First-principles data

r²SCAN run on FeRuCaSi2 (I-4m2, No. 119) finished: a = 4.070 Å, length of lattice vector c = 9.700 Å
r²SCAN run on RuWO4 (Cmmm, No. 65) finished: a = 6.765 Å, length of lattice vector b = 6.859 Å, length of lattice vector c = 2.826 Å
r²SCAN run on Zn5MgS3Se3 (Pm, No. 6), P(S) (site 1 of 3), 1/6 substitution finished: a = 6.753 Å, length of lattice vector b = 3.946 Å, length of lattice vector c = 9.768 Å, average distance from the impurity site to the 4 nearest atoms = 2.369 Å, volume change per atom = 0.270 %
r²SCAN run on H2MnOCl2 (Pnma, No. 62), P(O), 12.5% P-doped finished: a = 9.047 Å, length of lattice vector b = 3.672 Å, length of lattice vector c = 11.76 Å, average distance from the impurity site to the 2 nearest atoms = 1.414 Å, volume change per atom = 1.722 %
r²SCAN run on InMnMoC (P-3m1, No. 164), Fe(Mn), 1/8 substitution finished: a = 3.070 Å, length of lattice vector c = 13.45 Å, average distance from the impurity site to the 3 nearest atoms = 2.002 Å, volume change per atom = -0.091 %
r²SCAN run on AlAgCoTi (P4mm, No. 99) finished: a = 2.848 Å, length of lattice vector c = 7.026 Å, ρ_calc = 7.043 g cm⁻³, mean nearest-neighbour distance = 2.557 Å, min. internuclear distance = 2.460 Å
r²SCAN run on LiNO3 (C2/c), Cl substituting for O, 1 in 18 finished: a = 8.197 Å, length of lattice vector b = 4.857 Å, length of lattice vector c = 5.793 Å, average distance from the dopant atom to the nearest neighboring atom = 2.177 Å, volume change per atom = 9.936 %
r²SCAN run on RhV3Ta4 (P4/mmm, No. 123), Mo(V) (site 3 of 3), 1/12 substitution finished: a = 4.453 Å, length of lattice vector c = 6.318 Å, average distance from the impurity site to the 8 nearest atoms = 2.728 Å, volume change per atom = 0.475 %
HSE06+D3 run on MgVI4 (P2/m) finished: a = 6.986 Å, length of lattice vector b = 4.126 Å, length of lattice vector c = 7.124 Å, ρ_calc = 4.714 g cm⁻³, mean nearest-neighbour distance = 2.866 Å, ∠(a, c) of the conventional cell = 89.98 °
r²SCAN run on Ca2HfZrSb4 (P2/m) finished: a = 7.311 Å, length of lattice vector b = 4.216 Å, length of lattice vector c = 7.697 Å
HSE run on OsRb2O2F4 (C2/m, No. 12), N(O), 1/8 substitution finished: a = 10.29 Å, length of lattice vector b = 6.167 Å, length of lattice vector c = 4.939 Å, average distance from the dopant atom to the nearest neighboring atom = 1.696 Å, volume change per atom = 0.868 %
r²SCAN run on CoFeMnV (F-43m, No. 216), Mg(Mn), 1/8 substitution (remark: doubtful) finished: a = 5.844 Å, average distance from the impurity site to the 8 nearest atoms = 2.593 Å, volume change per atom = 1.146 %
r²SCAN run on zinc blende GaP (F-43m, No. 216), Ta(Ga), 1/16 substitution finished: a = 5.472 Å, average distance from the impurity site to the 4 nearest atoms = 2.428 Å, volume change per atom = 1.118 %
r²SCAN run on L1₁-ordered CuPt, Sn(Pt), 6.25% Sn-doped finished: a = 2.736 Å, length of lattice vector c = 12.75 Å, average distance from the impurity site to the 12 nearest atoms = 2.722 Å, volume change per atom = 1.208 %
r²SCAN run on AgMo7 (C2/m, No. 12), Au(Ag), 1/4 substitution finished: a = 5.479 Å, length of lattice vector b = 8.902 Å, length of lattice vector c = 5.488 Å, average distance from the impurity site to the 14 nearest atoms = 2.923 Å, volume change per atom = 0.060 %
GGA-PBEsol run on Fe6MnGe (P-6m2, No. 187) (remark: doubtful) finished: a = 4.962 Å, length of lattice vector c = 4.006 Å
HSE run on Zn2SrF6 (C2/m, No. 12) finished: a = 10.30 Å, length of lattice vector b = 4.016 Å, length of lattice vector c = 7.419 Å, ρ_calc = 4.118 g cm⁻³, mean nearest-neighbour distance = 2.052 Å, ∠(a, c) of the conventional cell = 119.2 °
r²SCAN run on Ga4AgAu3Y2 (P-4m2, No. 115) finished: a = 4.255 Å, length of lattice vector c = 10.78 Å
r²SCAN run on NiLa2Sb (Pnma, No. 62) finished: a = 8.272 Å, length of lattice vector b = 4.591 Å, length of lattice vector c = 11.74 Å, ρ_calc = 6.825 g cm⁻³, mean nearest-neighbour distance = 2.722 Å, min. internuclear distance = 2.578 Å; vs measured: a = 8.256, b = 4.522, c = 11.955 Å (powder and single-crystal X-ray diffraction, on the paper's own axes)
GGA-PBEsol run on NbTa2AsP2, film with its surfaces parallel to the (010) planes, ~15 Å slab cut parallel to the {10-10} planes of the hexagonal parent structure finished: a = 3.357 Å, length of lattice vector b = 5.748 Å, mean nearest-neighbour distance = 2.504 Å, out-of-plane distance between the outermost atoms = 13.40 Å
r2SCAN+D3(BJ) run on Ga3In5Se6S2 (P3m1, No. 156), Br(Se) (site 2 of 6), 4.17% Br-doped finished: a = 3.893 Å, length of lattice vector c = 32.95 Å, average distance from the impurity site to the 3 nearest atoms = 2.732 Å, volume change per atom = 0.504 %
r²SCAN run on Ir8Ru (I4/mmm, No. 139) finished: a = 8.139 Å, length of lattice vector c = 3.837 Å, ρ_calc = 21.41 g cm⁻³, mean nearest-neighbour distance = 2.693 Å, min. internuclear distance = 2.683 Å
GGA-PBEsol run on TiPbO3 (C2/c, No. 15), S(O) (site 2 of 3), 1/24 substitution finished: a = 11.23 Å, length of lattice vector b = 10.39 Å, length of lattice vector c = 6.058 Å, average distance from the dopant atom to the nearest neighboring atom = 2.268 Å, volume change per atom = 0.184 %
r²SCAN run on TiFe4Zn (F-43m), Ag substituting for Zn, 1 in 4 (remark: doubtful) finished: a = 6.796 Å, average distance from the impurity site to the 16 nearest atoms = 2.883 Å, volume change per atom = 1.479 %
r2SCAN+D3(BJ) run on MoW3S2Se6 (Cm, No. 8) finished: a = 6.523 Å, length of lattice vector b = 25.91 Å, length of lattice vector c = 3.264 Å
r²SCAN run on ordered Ge0.125Si0.875 (R3m, No. 160), Sb(Si) (site 12 of 14), 1/42 substitution finished: a = 3.881 Å, length of lattice vector c = 75.97 Å, average distance from the impurity site to the 4 nearest atoms = 2.590 Å, volume change per atom = 1.042 %
r²SCAN run on HfTi2B4 (Immm) finished: a = 3.089 Å, length of lattice vector b = 3.360 Å, length of lattice vector c = 13.92 Å
HSE run on ZnKAsO4 (C2, No. 5) finished: a = 5.593 Å, length of lattice vector c = 7.848 Å, ρ_calc = 3.293 g cm⁻³, mean nearest-neighbour distance = 1.873 Å, mean nearest-neighbour (NN) distance of zinc for a coordination number of 4 = 1.965 Å
GGA-PBEsol run on Pd2F5 (P-1, No. 2), Cl(F) (site 2 of 3), 1/20 substitution finished: a = 5.079 Å, length of lattice vector b = 5.952 Å, length of lattice vector c = 6.980 Å, average distance from the impurity site to the 2 nearest atoms = 2.244 Å, volume change per atom = 1.853 %
r²SCAN run on WPt2 (Immm), Be substituting for Pt, 1 in 18 finished: a = 2.759 Å, length of lattice vector b = 3.961 Å, length of lattice vector c = 8.250 Å, average distance from the impurity site to the 12 nearest atoms = 2.741 Å, volume change per atom = -0.920 %
r²SCAN run on Au4Ti (C2/m, No. 12), As(Au), 1/24 substitution finished: a = 9.169 Å, length of lattice vector b = 4.016 Å, length of lattice vector c = 6.524 Å, average distance from the impurity site to the 12 nearest atoms = 2.932 Å, volume change per atom = 0.820 %
r²SCAN run on beta-MoSi2 (P6222), Ca substituting for Mo, 1 in 9 finished: a = 4.675 Å, length of lattice vector c = 6.567 Å, average distance from the impurity site to the 10 nearest atoms = 2.717 Å, volume change per atom = 3.675 %